Simulation summary

Crystal & Symmetry & System & Theory & Remark & Result & experiment \\
\hline
ZrTeS4 & P2/m & - & vdW-DF-cx & doubtful & hole conductivity effective mass (directional harmonic mean) 0.281 m_0 & - \\
trigonal CHf$_4$OSi$_2$ & P$\bar{3}$m1, No. 164 & - & DFT-HSE06 & - & single-crystal elastic constant C33 270.7 GPa; single-crystal elastic constant C44 119.1 GPa; Poisson's ratio (Voigt–Reuss–Hill average) 0.273; longitudinal sound velocity v$_l$ (polycrystalline) 5.197 km s⁻¹; transverse sound velocity v$_t$ of the polycrystalline aggregate 2.905 km s⁻¹; θ$_D$ from elastic constants 390.4 K & - \\
trigonal AlO$_8$RbSe$_2$ & P$\bar{3}$m1, No. 164 & at 16 GPa & DFT-r2SCAN & - & CBM effective mass 0.54 m_0 & - \\
AuIn & Pnma & +3.6% uniaxial strain along [100] & DFT-r2SCAN & - & volume per atom 21.3 Å³ per atom & - \\
orthorhombic Al$_2$CoNbW$_2$ & Pmma, No. 51 & - & DFT-PBEsol & without LO-TO splitting & highest-frequency Γ mode without LO–TO splitting 392 cm^-1 & - \\
trigonal As$_3$Ga$_2$In$_2$N & P3m1, No. 156 & - & DFT-PBEsol & - & volume per atom 22.4 Å³ per atom & - \\
rhombohedral Co$_9$CuTiW & R3m, No. 160 & - & DFT-PBEsol & - & net magnetic moment μ 0.75 Bohr magnetons per atom & - \\
rhombohedral Hf$_7$O$_{16}$Pb$_2$ & R$\bar{3}$, No. 148 & - & DD-r2SCANH & - & calculated minimum vertical band gap 5.460 eV & - \\
beta-cristobalite SiO2 & I-42d & +6.75% shear strain between [100] and [001] & revPBE0 & - & calculated bandgap energy 8.27 eV & unstrained SiO2 (phase not stated): band gap 9.0 eV (300 K) \\
orthorhombic Ge$_2$Pb$_5$Sn$_3$ & Imm2, No. 44 & - & WC & - & calculated bandgap energy 0.00 eV & - \\
rhombohedral Cl$_6$InNa$_3$ & R3, No. 146 & at 1 GPa & DD-r2SCANH & - & calculated minimum vertical band gap 7.322 eV & - \\
orthorhombic Cu$_2$HfTe$_3$ & Imm2, No. 44 & - & DFT-HSE06 & - & calculated bandgap energy 1.33 eV & - \\
tetragonal KPSr & P4/nmm, No. 129 & - & DFT (LDA) & - & CBM effective mass 0.27 m_0 & - \\
trigonal Ag$_4$Au$_3$Co$_2$In$_3$ & P3m1, No. 156 & - & DFT-r2SCAN & doubtful & N(E) within ~0.4 eV of E$_F$ 0.346 states/eV per atom; near-E$_F$ spin polarization -29.09 % & - \\
tetragonal MnPSrZn & P4/nmm, No. 129 & - & PET-OMat-S (machine-learned potential) & - & single-crystal elastic constant C44 9.73 GPa; Poisson's ratio (Voigt–Reuss–Hill average) 0.322; longitudinal sound velocity v$_l$ (polycrystalline) 4.040 km s⁻¹; transverse sound velocity v$_t$ of the polycrystalline aggregate 2.071 km s⁻¹; θ$_D$ from elastic constants 251.5 K & - \\
hexagonal Ni$_7$Sn & P$\bar{6}$m2, No. 187 & - & DFT-PBEsol & - & E$_f$ -0.05 eV/atom & - \\
trigonal CaLa$_2$Se$_3$ & P$\bar{3}$m1, No. 164 & - & DFT (LDA) & doubtful: it includes the strain energy of another functional's geometry & E$_f$ -2.03 eV/atom & - \\
orthorhombic Hg$_2$Se$_4$TeZn$_3$ & Imm2, No. 44 & - & Stillinger-Weber (force field) & - & bulk modulus 61 GPa & - \\
monoclinic FeIrNb$_4$Ta$_2$ & Pm, No. 6 & on the lattice of Ta2V4FeIr & DFT (LDA) & - & N(E) within ~0.2 eV of E$_F$ 0.713 states/eV per atom & - \\
trigonal AsBiRb$_2$Sn$_2$ & P3m1, No. 156 & - & SCAN & doubtful: the gap is so narrow that the bands may be crossed or inverted & calculated bandgap energy 0.12 eV & - \\
Mn3CoGa4 & P4/mmm & - & MACE-MPA-0 (machine-learned potential) & - & single-crystal elastic constant C44 85.61 GPa; Poisson's ratio (Voigt–Reuss–Hill average) 0.291; longitudinal sound velocity v$_l$ (polycrystalline) 5.098 km s⁻¹; transverse sound velocity v$_t$ of the polycrystalline aggregate 2.767 km s⁻¹; θ$_D$ from elastic constants 387.4 K & - \\
orthorhombic AsLa$_4$Te$_3$ & Cmmm, No. 65 & - & DFT-HSE06 & without LO-TO splitting & highest-frequency Γ mode without LO–TO splitting 175 cm^-1 & - \\
orthorhombic Al$_3$Fe$_5$ & Cmmm, No. 65 & -0.75% uniaxial strain along [001] & HISS & - & calculated bandgap energy 0.00 eV & - \\
monoclinic O$_2$Te & C2/c, No. 15 & +4.5% shear strain between [100] and [010] & mBEEF & - & calculated minimum vertical band gap 3.897 eV & unstrained O2Te (alpha-O2Te (paratellurite), P41212): smallest direct gap 3.79 eV (powder, diffuse reflectance spectroscopy) \\